DFT results

| crystal | symmetry | case | theory | remark | calculated energy band gap [eV] | experimental value |
|---|---|---|---|---|---|---|
| RhCuAl4 | P3m1 | - | LDA | - | 0.0 | - |
| HfO2 | Pca21 | - | AM05 | - | 4.4 | HfO2 (phase not stated): band gap = 5.8 eV |
| AlInLi2Se4 | I-4 | - | HSE | - | 3.2 | - |
| As2CaCs2Mg | P-4m2 | - | r2SCAN0 | - | 2.8 | - |
| GaI2 | C2/m | - | LDA | - | 1.2 | - |
| LaP2Ti | R-3m | - | LDA | - | 0.0 | - |
| AlY | Cmcm | - | SCAN+rVV10 | - | 0.0 | - |
| Al3AsGaP3 | Amm2 | - | HSE | - | 1.9 | - |
| BaRhSbO6 | P312 | - | HSE | - | 1.6 | - |
| FePd2Pt | P4/mmm | - | GGA-PBEsol | - | 0.0 | - |
| NbS5V | P2_1/m | - | evGW0@r2SCAN | - | 0.9 | - |
| HfO3Sr | R-3 | -1% (0001) biaxial strain | v2-sregTM | - | 4.7 | unstrained HfO3Sr (cubic perovskite, Pm-3m): band gap = 6.1 eV |
| BaZnOS | Cmcm | - | TPSS | - | 2.4 | band gap = 3.9 eV (powder, diffuse reflectance) |
| Al4Ga3Y2Zn | P-4m2 | - | HISS | - | 0.0 | - |
| hexagonal FeInO3 | - | at 6 GPa | GGA-PBEsol | not the ground state | 0.0 | - |
| ordered Sn0.75Si0.25O2 | Immm | - | mTASK | - | 3.4 | - |